DFT results

In experiments on Ni2MnSn (Fm-3m), the volume is 13.85 Å³/atom (diffraction). At the DFT (PBEsol) level, L21 Ni<sub>2</sub>MnSn shows a cell volume per atom of 13.2 Å³/atom. At the DFT (PBEsol) level, Ba<sub>2</sub>Si in Fm-3m, No. 225 ((001) in-plane biaxial strain of -0.75%) shows a cell volume per atom of 39.6 Å³/atom. At the EAM (force field) level, PtCu2 in P-3m1 shows a cell volume per atom of 12.4 Å³/atom. At the MACE-MPA-0 (machine-learned potential) level, Ba2SrPBi in P4/mmm shows a cell volume per atom of 40.4 Å³/atom. At the PET-OMat-S (machine-learned potential) level, Na2PdC2 in P-3m1 (+1.2% biaxial strain in the (0001) plane) shows a cell volume per atom of 19.0 Å³/atom. At the Tersoff (force field) level, SiGe<sub>7</sub> in Pmm2, No. 25 shows a cell volume per atom of 22.3 Å³/atom. At the DFT (PBE) level, TeSe<sub>2</sub> in P4<sub>3</sub>2<sub>1</sub>2, No. 96 shows a cell volume per atom of 32.6 Å³/atom. At the SevenNet-0 (machine-learned potential) level, LiAlF<sub>4</sub> in R-3m, No. 166 shows a cell volume per atom of 9.5 Å³/atom. When unstrained Ca2TiSiO6 (Fm-3m) is measured, the volume is 10.17 Å³/atom (diffraction). At the DFT (PBEsol) level, Ca2TiSiO6 in P4/mmm (+0.5% uniaxial strain along [110]) shows a cell volume per atom of 10.3 Å³/atom. According to DFT (PBEsol), RuCu<sub>2</sub>Al<sub>6</sub> in Cmmm, No. 65 has a cell volume per atom of 16.1 Å³/atom. At the r2SCAN meta-GGA level, SnSSe in Cc, No. 9 shows a cell volume per atom of 30.7 Å³/atom. According to rVV10, Ge<sub>2</sub>SSe in Amm2, No. 38 has a cell volume per atom of 22.9 Å³/atom.